At the DFT (r2SCAN) level, GaRh4Fe3 (space group P4_2/mmc) shows a shear modulus of 91 GPa and a Young modulus of 239 GPa.
According to DFT-PBEsol, Mo4CoS8 (space group P3m1) has a shear modulus of 35 GPa and a Young modulus of 84 GPa.
At the DFT (r2SCAN) level, IrMgBa2O6 (space group P6_3mc) shows a shear modulus of 58 GPa and a Young modulus of 145 GPa.
According to r2SCAN+rVV10, BiLiPo2 (space group R-3m) has a shear modulus of 19 GPa and a Young modulus of 47 GPa.
According to r2SCAN+rVV10, ZnCd3Se4 (space group P-43m) has a shear modulus of 17 GPa and a Young modulus of 47 GPa.
According to DFT (r2SCAN), GaBiO3 (space group C2/c) has a shear modulus of 69 GPa and a Young modulus of 175 GPa.
According to DFT (r2SCAN), RuBiO4 (space group C2/c) has a shear modulus of 63 GPa and a Young modulus of 158 GPa.
According to DFT (r2SCAN), BiMn6Ba4SbAs6 (space group Immm) has a shear modulus of 29 GPa and a Young modulus of 72 GPa.
According to DFT (r2SCAN), WRu2Sr4O12 (space group R-3) has a shear modulus of 50 GPa and a Young modulus of 132 GPa.
At the r2SCAN+rVV10 level, pilsenite (Bi4Te3) shows a shear modulus of 22 GPa and a Young modulus of 55 GPa.
At the DFT (r2SCAN) level, TaOsC (space group P3) shows a shear modulus of 173.7 GPa and a Young modulus of 444 GPa.
At the r2SCAN+U level, Mn2O5P (space group C2/c) shows a shear modulus of 64 GPa and a Young modulus of 166 GPa.
At the DFT (r2SCAN) level, Fe2MnP3 (space group Pnma) shows a shear modulus of 134 GPa and a Young modulus of 312 GPa.
According to DFT (r2SCAN), AuCaAs (space group P6_3/mmc) has a shear modulus of 32 GPa and a Young modulus of 84 GPa.
At the DFT (r2SCAN) level, RuSrO3 (space group Pnma) shows a shear modulus of 78 GPa and a Young modulus of 205 GPa. Experiment gives RuSrO3 (Pnma) a shear modulus of 60.1 GPa (sound velocities) and a Young's modulus of 161 GPa (sound velocities).
At the DFT (r2SCAN) level, AlMgON (space group P4/mmm) shows a shear modulus of 181 GPa and a Young modulus of 424 GPa.
According to DFT (r2SCAN), Mn2Cr2TiHf (space group Imm2) has a shear modulus of 80 GPa and a Young modulus of 185 GPa.
According to DFT (r2SCAN), Mn2CoAl (space group P42/mnm) has a shear modulus of 81 GPa and a Young modulus of 196 GPa.
According to DFT (r2SCAN), PtCo7 (space group Fm-3m) has a shear modulus of 100 GPa and a Young modulus of 259 GPa.
At the DFT (r2SCAN) level, Os2RuO6 (space group Pnnm) shows a shear modulus of 109 GPa and a Young modulus of 289 GPa.
At the DFT (r2SCAN) level, RbCl4F5 (space group I4/m) shows a shear modulus of 2 GPa and a Young modulus of 6 GPa.
According to DFT (r2SCAN), Mo2Ti6Ge (space group R-3) has a shear modulus of 33 GPa and a Young modulus of 93 GPa.
At the DFT (r2SCAN) level, Mo4NbN3 (space group C2/m) shows a shear modulus of 150.1 GPa and a Young modulus of 386 GPa.
At the DFT (r2SCAN) level, Mn8Al9Ge7 (space group P4mm) shows a shear modulus of 70 GPa and a Young modulus of 175 GPa.